ordered Mg₀.₈Zn₀.₂O [Immm] by DFT-LDA -> VRH shear modulus G 122.0 GPa, Hill-averaged Young's modulus 299.0 GPa, Poisson's ratio from the Hill-averaged bulk and shear moduli 0.226, vL (polycrystal) 8.818 km/s, polycrystalline shear wave velocity 5.248 km/s
cubic hafnium(IV) oxide [Fm3̄m] by GGA-PBEsol -> unit cell dimension a 5.021 Å, ρ 11.05 g/cm³, mean nearest-neighbour distance 2.174 Å, minimum Hf–neighbor distance d_min 2.174 Å; vs experiment: a = 5.12 Å (fluorite), density 10.3 g/cm³ (fluorite, high-temperature phase)
ZrGeSi2O8 [P2/m], +1% biaxial strain in the (100) plane by DFT-LDA -> hole effective mass (harmonic mean over directions) 1.678 mₑ
zirconium(III) nitride [P6₃/mmc], biaxial ε∥ = -3%, (0001) plane by WC -> mean atomic volume 11.4 Å^3/atom; vs experiment: unstrained ZrN (Fm-3m): volume 11.99 Å³/atom (diffraction)
CoVN₂Cl₂ [P6̄m2] by rev-vdW-DF2 -> net magnetic moment μ 0.56 μ_B/atom
ordered Si₀.₁₂₅Ge₀.₈₇₅ [P3m1] by LAK -> formation energy from the elements 0.03 eV/atom
ordered In₀.₅Ga₀.₂₅Al₀.₂₅N [R3m] by GGA-PBEsol -> ρ 6.033 g/cm³, mean nearest-neighbour distance 1.988 Å, unit cell dimension a 3.326 Å, lattice parameter c 32.95 Å, average distance from the N site to its 4 nearest neighbors 2.048 Å
indium aluminum selenide (InAlSe₃) [R32] by PBE+D3 -> mean atomic volume 23.2 Å^3/atom